Calculated properties

compound & space group & theory & E$_{form}$ [eV atom⁻¹] & experiment \\
\hline
triclinic Fe$_{2}$MnLiO$_{4}$ & No. 1 & r²SCAN+U & -1.80 & - \\
cubic K$_{3}$CsSe & No. 221 & GGA-PBE & -0.54 & - \\
orthorhombic WBi$_{2}$O$_{6}$ & No. 41 & r²SCAN+rVV10 & -1.90 & WBi2O6 (Pca21): formation enthalpy = -1441 kJ/mol, or -1.659 eV/atom (oxide-melt solution calorimetry) \\
hexagonal LaHBr$_{2}$ & No. 194 & r²SCAN+rVV10 & -1.84 & - \\
orthorhombic Pt$_{2}$K$_{3}$O$_{4}$ & No. 63 & r²SCAN & -1.21 & - \\
TaNb3Fe2B4 & Amm2 & r²SCAN & -0.68 & - \\
La4O3N2 & Cmcm & GGA-PBE & -2.40 & - \\
rhombohedral Tl$_{4}$Cd$_{3}$Mg$_{7}$ & No. 146 & r²SCAN & -0.04 & - \\